Compound  Symmetry  System  Theory  Remark  Result  observed
tetragonal AsBaMnP  I4/mmm  -  MACE-MPA-0 (machine-learned potential)  -  volume 21.8 Å3/atom  -
alumotantite (aluminum tantalate)  -  +0.5% biaxial strain in the (001) plane  HSE06  -  theoretical electronic band gap 4.92 eV  -
trigonal Al₂LaO₆Y  P-3m1  -  MACE-MPA-0 (machine-learned potential)  -  incompressibility 148 GPa  -
hexagonal ordered WSe₀.₅Te₁.₅  P-6m2  P3m1 order with 0% unlike pairs  LDA  doubtful: it includes the strain energy of another functional's geometry  total energy with respect to the P3m1 configuration with 7% unlike-atom pairs 1.828 meV atom⁻¹  -
tetragonal ruthenium dioxide  P4₂/mnm  -  GFN1-xTB (tight binding)  -  volume 10.6 Å3/atom  volume = 10.46 Å³/atom (diffraction)
rock-salt cesium iodide  -  +1.5% biaxial strain in the (001) plane  PBE+D3(BJ)+SOC  without LO-TO splitting  highest phonon wavenumber at q = 0 (without LO–TO splitting) 69 cm-1  unstrained CsI (Pm-3m): highest zone-centre phonon = 63.7 cm⁻¹ (give or take 1.7)
hexagonal GePbRh₆  P-6m2  -  SevenNet-0 (machine-learned potential)  without LO-TO splitting  highest phonon wavenumber at q = 0 (without LO–TO splitting) 203 cm-1  -
trigonal ordered Sn₀.₂₅Si₀.₂₅Ge₀.₅  P3m1  -0.75% biaxial strain in the (0001) plane  PBEsol  -  strain perpendicular to the (0001) plane 0.284 %  -
aluminum nitride  -  +1.5% biaxial strain in the (0001) plane, other dimensions held  HSE06@PBE  -  theoretical electronic band gap 5.03 eV  unstrained AlN (wurtzite, P63mc): band gap = 6.28 eV (300 K)
monoclinic Ge₂Si₄W₃  Cm  +1.5% biaxial strain in the (100) plane  r2SCAN  -  a 12.09 Å; unit-cell parameter b 4.667 Å; unit-cell edge length c 4.650 Å; ρ 10.42 g/cm^3; mean nearest-neighbour (NN) spacing 2.611 Å; shortest W–neighbor distance in the first coordination shell 2.564 Å  -
CuPdCo4Pt2  P2/m  -  PBEsol  -  DOS near EF (about ±0.2 eV) 1.110 states/eV per atom; spin polarisation of the electronic states near the Fermi level -69.13 %; maximum atom-resolved spin moment 1.801 μB  -
vacancy-ordered double perovskite cesium hexabromopalladate(IV)  -  -  PBEsol  without LO-TO splitting  highest phonon wavenumber at q = 0 (without LO–TO splitting) 256 cm-1  highest zone-centre phonon = 255 cm⁻¹ (powder, far-infrared ATR peak)
tetragonal O₈Si₃Ti  I-42d  I212121 order  r2SCAN  -  volume 18.4 Å3/atom  -
cubic Ag₂Na  Fd-3m  -  SevenNet-l3i5 (machine-learned potential)  -  volume 21.8 Å3/atom  volume = 20.72 Å³/atom (diffraction)
silver  -  -  PBE  -  incompressibility 92 GPa  bulk modulus = 103.8 GPa (300 K, adiabatic)
rhombohedral CuFLuP  R3m  -  PET-MAD-S 1.6 (machine-learned potential)  -  elastic stiffness constant C44 44.34 GPa; Hill-averaged Poisson ratio 0.282; longitudinal wave velocity of the polycrystalline aggregate 4.752 km s⁻¹; speed of sound (shear waves, polycrystal) 2.620 km s⁻¹; ΘD (elastic) 351.4 K  -
trigonal CuNiSe₂  P3m1  -  PBE  -  volume 19.9 Å3/atom  -
collapsed tetragonal As₂Fe₂La  -  -  WC  -  formation enthalpy -0.72 eV atom⁻¹  -
SrCd  Pm-3m  -  PBE  -  ρ 4.925 g/cm^3; mean nearest-neighbour (NN) spacing 3.525 Å; a 4.071 Å; Cd-site bond length averaged over the 8 nearest neighbours 3.525 Å  a = 4.011 Å (CsCl type)
cubic tellurium  Pm-3m  -1.2% biaxial strain in the (001) plane  LDA  doubtful  N(EF) 0.563 states/eV per atom  -
WSSe  -  sheet, +1% biaxial strain in its plane  PBE+SOC  doubtful  electron affinity (EA) 3.56 eV  -
β-yttrium disilicate  -  -  PBEsol  -  incompressibility 145 GPa  Y2Si2O7 (γ, P21/c): bulk modulus = 112 GPa (ceramic)
TaVCo4  F-43m  -2.4% uniaxial strain along [001]  CHGNet 0.3.0 (machine-learned potential)  -  strain-induced change in total energy 2.151 meV atom⁻¹; uniaxial stress (tension positive) -2.348 GPa  -
SrSnSi2  P4/mmm  at 0.5 GPa  PBE+SOC  -  DOS near EF (about ±0.2 eV) 0.385 states/eV per atom  -
MoSeTe  -  nanosheet, +0.75% uniaxial strain in its plane, at right angles to a shortest lattice vector  revPBE  doubtful  electron affinity (EA) 4.22 eV  -
BaSrZr2O6  Fm-3m  -  PBE  -  volume 14.8 Å3/atom  -
orthorhombic ordered Ge₀.₅Si₀.₅O₂  Cmmm  +3% uniaxial strain along [010], other dimensions held  LDA  -  strain-induced change in total energy 11.69 meV atom⁻¹; uniaxial stress (tension positive) 14.90 GPa  -
tetragonal B₂NP  P-4m2  -  PBEsol  -  a 2.886 Å; unit-cell edge length c 4.134 Å; ρ 3.212 g/cm^3; mean nearest-neighbour (NN) spacing 1.728 Å; shortest N–neighbor distance in the first coordination shell 1.675 Å; maximum distance from N to its first-shell neighbors 1.675 Å  -
hexagonal ordered In₀.₅Al₀.₅N  P-6m2  at 16 GPa  SCAN  -  theoretical Eg (direct) 2.209 eV  In0.5Al0.5N (alloy, wurtzite, P63mc): optical gap = 2.56 eV (film, sputtered on sapphire, degenerate n-type 10^20-10^21 cm-3, Burstein-Moss shifted)
Be12Co  I4/mmm  -1.5% biaxial strain in the (001) plane, other dimensions held  r2SCAN  -  DOS near EF (about ±0.4 eV) 0.155 states/eV per atom  -
trigonal sulfur  P3₂21  -  r2SCAN  -  volume 27.4 Å3/atom  S (Fddd): volume = 25.76 Å³/atom (298 K, diffraction)
WReS3Te  P21/m  -  LDA  -  DOS near EF (about ±0.4 eV) 0.381 states/eV per atom  -